Simulation summary

Crystal & Space group & Case & Functional & Remark & Result & measured \\
\hline
InAl$_4$Sb$_2$P$_3$ & Cm & - & MS-B86bl & - & effective mass of electrons 0.36 m₀ & - \\
Zn5S3SeTe & R3m & +3% biaxial strain in the (10-10) plane, other dimensions held & Stillinger-Weber (force field) & without LO-TO splitting & ω$_{max}$(Γ) 419 cm-1 & - \\
MgZn$_5$SSe$_5$ & Cm & - & PBEsol & - & calculated smallest valence-to-conduction band gap at the same k-point 1.232 eV & - \\
Ga5As4Sb & R3m & - & r2SCAN & - & lowest q = 0 optical phonon frequency ν$_{opt}$ (minus sign if imaginary) 40.61 cm-1 & - \\
stibnite-type Bi$_2$S$_3$ & - & +0.75% biaxial strain in the (100) plane & MGGAC & - & calculated smallest valence-to-conduction band gap at the same k-point 2.011 eV & Bi2S3 (Pnma): smallest direct gap 1.7 eV (electrodeposited film) \\
Hf$_2$Zr$_4$Ni$_5$Ru & I4mm & - & PBEsol & - & V/N 16.0 Å³ per atom & - \\
CdSn$_3$S$_4$ & P4/mmm & on the lattice of CdSn3Se4 & PET-OMat-S (machine-learned potential) & without LO-TO splitting & ω$_{max}$(Γ) 214 cm-1 & - \\
MoSbBi & I4/mmm & at 1 GPa & LDA & - & mean density of states in a window of roughly ±0.2 eV centred on E$_F$ 0.552 states/eV per atom & - \\
CsRb$_2$As & Fm$\bar{3}$m & - & HSE12s & - & K$_0$ 16 GPa & - \\
B20 RuGe & P2$_1$3 & +1% uniaxial strain along [110], other dimensions held & r2SCAN & without LO-TO splitting & ω$_{max}$(Γ) 297 cm-1 & - \\
CaBi$_2$HfO$_6$ & R3 & -2.4% biaxial strain in the (0001) plane & r2SCAN & - & calculated smallest valence-to-conduction band gap at the same k-point 3.637 eV & - \\
MgCd$_3$S$_2$Se$_2$ & R3m & +2% biaxial strain in the (0001) plane & r²SCAN+SOC & - & V/N 21.5 Å³ per atom & - \\
SrPd$_2$SiAs & I4mm & - & MS1 & - & mean density of states in a window of roughly ±0.2 eV centred on E$_F$ 0.459 states/eV per atom & - \\
ZnPb2I6 & C2/m & - & r²SCAN+rVV10 & without LO-TO splitting & ω$_{max}$(Γ) 142 cm-1 & - \\
Hf$_4$AgSnN$_2$ & P$\bar{6}$m2 & - & HSE06 & - & calculated bandgap 0.00 eV & - \\
Mg$_3$Hf$_3$NiPd$_5$ & Cmm2 & - & PBEsol & - & V/N 16.8 Å³ per atom & - \\
NaLi2AcP2 & P-3m1 & -3% biaxial strain in the (0001) plane & r2SCAN & - & V/N 19.4 Å³ per atom & - \\
Ag$_2$HgGeTe$_4$ & I$\bar{4}$2m & +0.5% biaxial strain in the (100) plane & PET-OMat-S+D3(BJ) (machine-learned potential) & - & lowest q = 0 optical phonon frequency ν$_{opt}$ (minus sign if imaginary) 15.72 cm-1 & - \\
ScAgSe$_2$ & R3m & +3% uniaxial strain along [0001] & LDA & - & total energy per atom referenced to zero strain 6.357 meV/atom; tension-positive uniaxial stress 3.107 GPa & - \\
heazlewoodite (Ni$_3$S$_2$) & - & - & PBEsol & without LO-TO splitting & ω$_{max}$(Γ) 369 cm-1 & highest zone-centre phonon 351 cm⁻¹ (Raman) \\
CsLuSeTe & R3m & - & MS-B86bl & - & effective mass of electrons 0.46 m₀ & - \\
chalcopyrite CdSnP$_2$ & - & - & PBEsol & - & lowest q = 0 optical phonon frequency ν$_{opt}$ (minus sign if imaginary) 56.17 cm-1 & - \\
GeSbSe$_3$ & R3m & - & r²SCAN+rVV10 & - & K$_0$ 36 GPa & - \\
MgGeSb2 & I-42d & - & HSE06 & - & length of lattice vector a 6.423 Å; lattice parameter c 12.15 Å; ρ 4.511 g/cm³; mean nearest-neighbor separation 2.692 Å; avg. distance from Ge to its 4 NNs 2.650 Å & - \\
Cu4TiTe2S2 & Fmm2 & - & AM05 & - & V/N 20.0 Å³ per atom & - \\
Na$_2$CuAs & Cmcm & - & HSE06 & - & V/N 21.2 Å³ per atom & - \\
TiMoCN & I-4m2 & - & PBEsol & - & E$_{form}$ -0.82 eV per atom & - \\
InGa$_2$AlP$_4$ & Amm2 & - & r2SCAN & - & ρ 3.885 g/cm³; mean nearest-neighbor separation 2.386 Å; length of lattice vector a 3.935 Å; lattice parameter b 7.874 Å; lattice parameter c 11.18 Å; average P-site bond length (4 nearest neighbors) 2.415 Å & - \\
zinc blende BAs & - & +3.6% shear strain between [110] and [001] & M05-2X & - & calculated smallest valence-to-conduction band gap at the same k-point 5.794 eV & unstrained BAs (zinc blende, F-43m): smallest direct gap 4.12 eV (300 K, spectroscopic ellipsometry) \\
rock-salt CaO & Fm-3m & +3% uniaxial strain along [110], other dimensions held & rigid-ion Morse (force field) & without LO-TO splitting & ω$_{max}$(Γ) 395 cm-1 & unstrained CaO (Fm-3m): highest zone-centre phonon 295 cm⁻¹ (infrared dielectric response) \\
SrAgIn & Imm2 & - & PBEsol & - & V/N 26.5 Å³ per atom & - \\
Mo4ZnAlC2 & P-6m2 & - & PBEsol & - & K$_0$ 205 GPa & - \\